Simulation summary

[DFT (PBEsol)] ZrSiO4 (space group F-43m, #216), on the lattice of GeSiO4: nearest-neighbor distance averaged over all atoms = 1.569 Å, average nearest-neighbor distance at the 4-coordinate Zr site = 1.806 Å
[rev-vdW-DF2] GeSc4Te7 (space group P-3m1, #164): density ρ = 5.429 g/cm³, nearest-neighbor distance averaged over all atoms = 2.887 Å, a-axis lattice constant = 4.129 Å, lattice constant c = 23.73 Å, average nearest-neighbor distance at the 6-coordinate Sc site = 2.942 Å
[DFT (PBEsol)] RuCoSi4 (space group R-3m, #166), at 2.5 GPa: V/N = 13 Å³/atom
[DFT (PBE)] fluorite-type CuAl2 (space group Fm-3m, #225): V/N = 16 Å³/atom; vs experiment: CuAl2 (I4/mcm): volume = 14.96 Å³/atom (diffraction)
[r2SCAN meta-GGA] SrZrZn4Si4 (space group P4mm, #99) (remark: doubtful: it includes the strain energy of another functional's geometry): E_form = -0.1 eV per atom
[DFT (PBE)] MgCoO2 (space group P3m1, #156) (remark: not the ground state): V/N = 12 Å³/atom
[MACE-MPA-0 (machine-learned potential)] TiHf2C2N (space group I4mm, #107), -1.5% uniaxial strain along [110]: E(ε) − E(0) = 4.352 meV atom⁻¹, uniaxial stress (tension positive) = -8.192 GPa
[DFT (PBE)] MgCo6Ge3Si3 (space group P-6m2), -2.4% biaxial strain in the (0001) plane: D(E) averaged from about 0.4 eV below to about 0.4 eV above EF = 0.550 states/eV per atom, mean in-plane normal stress in the tension-positive convention = -9.617 GPa